Computed values

## ZrSiCSn in P3m1
DFT (PBEsol) results
heat of formation: 0.64 eV/atom

## Cd1 I2 in R-3m, No. 166
DFT-LDA results
remark: doubtful: it includes the strain energy of another functional's geometry
heat of formation: -0.87 eV/atom
measured: Cd1 I2 (hexagonal): formation enthalpy -203.3 kJ/mol (298 K)

## Ca1 O6 Sn1 Ti2 in Fm-3m, No. 225
SevenNet-0 (machine-learned potential) results
heat of formation: -2.67 eV/atom

## Hf1 O8 Ti2 Zr1 in C222, No. 21
RPBE results
remark: doubtful: it includes the strain energy of another functional's geometry
heat of formation: -3.10 eV/atom

## CsCl-type LiPd
r2SCAN meta-GGA results
remark: doubtful: it includes the strain energy of another functional's geometry
heat of formation: -0.39 eV/atom

## Eu12 Ge1 Pd6 in Im-3, No. 204
PBE+U results
heat of formation: -0.47 eV/atom

## Pd1 Pt1 Si2 in P21/m, No. 11
revTPSS results
remark: doubtful: it includes the strain energy of another functional's geometry
heat of formation: -0.65 eV/atom

## As1 Ga2 P1 in R3m, No. 160
DFT (PBE) results
heat of formation: -0.38 eV/atom

## Ti3C2 MXene in P63/mmc, No. 194
vdW-DF-C09 results
remark: doubtful: it includes the strain energy of another functional's geometry
heat of formation: -0.83 eV/atom

## Ba1 Mn1 Zn2 in P4/mmm, No. 123, FM
DFT (PBE) results
heat of formation: 0.15 eV/atom

## Fe1 Pt5 in P-3m1, No. 164
DFT (PBE) results
heat of formation: -0.08 eV/atom

## Hf1 O4 Si1 in Cmmm, No. 65
MS2 results
remark: doubtful: it includes the strain energy of another functional's geometry
heat of formation: -2.87 eV/atom
measured: Hf1 O4 Si1 (I41/amd): formation enthalpy -2050 kJ/mol (powder, 298 K, drop solution calorimetry)

## Mo1 S8 Ta2 W1 in Cm, No. 8
rev-vdW-DF2 results
remark: doubtful: it includes the strain energy of another functional's geometry
heat of formation: -1.18 eV/atom

## Ba2 Bi1 Nb1 O6 in Amm2, No. 38
MACE-MPA-0 (machine-learned potential) results
heat of formation: -2.52 eV/atom

## B1 Co4 Lu1 in P6/mmm, No. 191, FM
DFT (PBEsol) results
heat of formation: -0.34 eV/atom

## Ga1 N2 Sc1 in Pna21, No. 33
MACE-MPA-0 (machine-learned potential) results
heat of formation: -1.07 eV/atom

## cubic BaTiO3 in Pm-3m
DFT (PBE) results
heat of formation: -3.09 eV/atom
measured: BaTiO3 (P4mm): formation enthalpy -1660 kJ/mol, or -3.441 eV/atom (298 K, Barin's thermochemical tables)

## As3 In7 Sb4 in Cm, No. 8
DFT-LDA results
remark: doubtful: it includes the strain energy of another functional's geometry
heat of formation: -0.14 eV/atom

## rock-salt YSb in Fm-3m
MACE-MPA-0 (machine-learned potential) results
heat of formation: -1.17 eV/atom
measured: formation enthalpy -53 kcal/mol (NaCl type)

## B2 Cr1 Tm2 in Pnma, No. 62
DFT (PBE) results
heat of formation: 0.03 eV/atom

## Bi2CrO6 in I-42m
r2SCAN meta-GGA results
remark: doubtful: it includes the strain energy of another functional's geometry
heat of formation: -1.52 eV/atom

## As1 In2 P1 in I-42d, No. 122
DFT (PBE) results
heat of formation: -0.24 eV/atom

## Au1 In1 Ni1 in P63/mmc, No. 194
PET-OMat-S (machine-learned potential) results
heat of formation: 0.02 eV/atom

## Pt1 S4 V1 in P2/m, No. 10
PBE+D3(BJ) results
heat of formation: -0.61 eV/atom

## Sc3B5N8 in P3m1
DFT-LDA results
remark: doubtful: it includes the strain energy of another functional's geometry
heat of formation: -0.79 eV/atom

## Pb1 Se2 Zn1 in P3m1, No. 156
DFT-LDA results
remark: doubtful: it includes the strain energy of another functional's geometry
heat of formation: -0.41 eV/atom

## O6 Ru1 Sr2 Zr1 in P4/mmm, No. 123
DFT (PBEsol) results
remark: not the ground state; doubtful
heat of formation: -2.61 eV/atom

## Ge7 Si1 in Pmm2, No. 25
DFT (PBE) results
heat of formation: 0.03 eV/atom

## V2SbO6 in P42nm
PBE+U results
heat of formation: -2.32 eV/atom

## PbMgSSe in R3m
rev-vdW-DF2 results
heat of formation: -0.86 eV/atom

## Nb1 O6 Pb2 Zr1 in R3m, No. 160
SevenNet-l3i5 (machine-learned potential) results
heat of formation: -2.16 eV/atom

## S1 Te1 W1 in P63mc, No. 186
PBE+D3(BJ) results
heat of formation: -0.46 eV/atom